Simulation summary

| formula | space group | system | functional | remark | result | expt. |
|---|---|---|---|---|---|---|
| Al5C3N | P63mc | - | HISS | - | calculated smallest direct gap 2.926 eV | - |
| Rb2O | P42/mnm | - | r²SCAN | - | calculated smallest direct gap 0.615 eV | - |
| GaAlS2Se | Cm | - | GW (G₀W₀@HSE06) | - | calculated smallest direct gap 3.724 eV | - |
| B3 aluminum antimonide | - | -2.4% biaxial strain in the (001) plane | DD-RSH-CAM | - | calculated smallest direct gap 2.133 eV | unstrained AlSb (zincblende, F-43m): smallest direct gap = 2.3 eV (295 K, critical point E0, electroreflectance) |
| Na3Ag2AuF6 | C2/m | +1.6% biaxial strain in the (001) plane, other dimensions held | rev-vdW-DF2 | - | calculated smallest direct gap 2.003 eV | - |
| tetragonal BrGaO₄Sb₂ | P4/mmm | - | M11 | - | calculated smallest direct gap 7.229 eV; median energy of the optical transitions 11.58 eV | - |
| monoclinic Cl₂HgO₂Sr₂ | C2/m | - | HSE | - | calculated smallest direct gap 5.373 eV | - |
| HfSiO4 | I41/amd | - | HSE | - | calculated smallest direct gap 7.643 eV | - |
| rhombohedral ordered In₀.₃₇₅Ga₀.₆₂₅P₀.₂₅As₀.₇₅ | R3m | at 1 GPa | r²SCAN | - | calculated smallest direct gap 0.372 eV | - |
| SrPdBr6 | R-3 | - | LDA+SOC | - | calculated smallest direct gap 0.819 eV | - |
| monoclinic ordered Sc₀.₅Ga₀.₅N | Cm | +2% uniaxial strain along [010] | DFT-LDA | - | calculated smallest direct gap 1.724 eV | - |
| anti-Ruddlesden–Popper Bi₂Ca₄O | - | - | DFT-LDA | - | calculated smallest direct gap 0.992 eV | - |
| rhombohedral CdIn₂O₆Si | R3 | - | rMS-RPBEl | - | calculated smallest direct gap 1.670 eV | - |
| trigonal zirconium lead platinum sulfide (ZrPbPtS₆) | P3m1 | - | r²SCAN+rVV10 | - | calculated smallest direct gap 1.174 eV | - |
| monoclinic SrV₂O₆ (strontium metavanadate) | C2/m | - | PBEsol+U | - | calculated smallest direct gap 3.042 eV | - |
| cubic ordered Mg₂Si₀.₅Ge₀.₅O₄ | F-43m | - | DD-r²SCANH | - | calculated smallest direct gap 7.965 eV | - |
| orthorhombic Cs₃S₂Se₂Ta | Fmm2 | +2% biaxial strain in the (001) plane, other dimensions held | HSE | - | calculated smallest direct gap 3.391 eV; energy relative to the unstrained cell 3.371 meV/atom; mean in-plane stress, positive in tension 0.633 GPa | - |
| MgZn2N2 | P-3m1 | +1% biaxial strain in the (0001) plane | r²SCAN | - | calculated smallest direct gap 0.724 eV | - |
| tetragonal Ga₄GeP₂Se | I-42m | - | evGW@r²SCAN | - | calculated smallest direct gap 2.119 eV | - |
| orthorhombic ordered In₀.₇₅Ga₀.₂₅Se | Cmcm | - | HISS | - | calculated smallest direct gap 1.081 eV; hole mass (harmonic mean over directions) 0.421 m_e | - |
| monoclinic ordered Cs₁.₅Rb₀.₅AuAs₀.₅P₀.₅ | Pm | on the lattice of Cs3KAu2AsP | PBEsol0 | - | calculated smallest direct gap 2.103 eV | - |
| monoclinic GaMgScSe₂Te₂ | C2 | - | HISS | - | calculated smallest direct gap 2.280 eV | - |
| tetragonal SnC (tin carbide) | P4₂/mnm | +1% uniaxial strain along [001], other dimensions held | PBEsol+D3 | doubtful: the pseudopotential, basis or grid may have caused an error | calculated smallest direct gap 1.582 eV | - |
| tetragonal AlBCu₂Se₄ | I-4 | +3% uniaxial strain along [001] | HSE | - | calculated smallest direct gap 2.592 eV; energy relative to the unstrained cell 3.743 meV/atom; uniaxial stress, positive in tension 2.132 GPa | - |
| trigonal S₂TeZn₃ | P3m1 | -0.5% biaxial strain in the (0001) plane | PBEsol0 | - | calculated smallest direct gap 1.819 eV | - |
| GaAl3N4 | P-43m | at 20 GPa | HSE | - | calculated smallest direct gap 4.756 eV | Al0.75Ga0.25N (alloy, wurtzite, P63mc): band gap = 5.25 eV (film, 300 K, deep-UV photoluminescence) |
| trigonal AlAsIn₂P₂ | P3m1 | -0.5% biaxial strain in the (0001) plane | HSE | - | calculated smallest direct gap 1.844 eV | - |
| trigonal Cl₆NaRbTe | P312 | -2.4% uniaxial strain along [1-100] | r²SCAN+D3(BJ) | - | calculated smallest direct gap 3.395 eV | - |
| tetragonal LiMg₂NS | P4/mmm | - | rMGGAC | - | calculated smallest direct gap 3.333 eV | - |
| tetragonal ordered Cs₀.₅K₀.₅CdAs | P4mm | on the lattice of RbKCd2As2 | rSCAN | - | calculated smallest direct gap 0.724 eV | - |
| monoclinic ordered Sc₀.₂₅Ga₀.₂₅Al₀.₅N | Pm | -0.5% biaxial strain in the (100) plane | GGA-PBEsol | - | calculated smallest direct gap 3.173 eV | - |
| monoclinic scandium gallium gold oxide (ScGaAu₂O₆) | P2/m | - | GGA-PBEsol | - | calculated smallest direct gap 1.027 eV | - |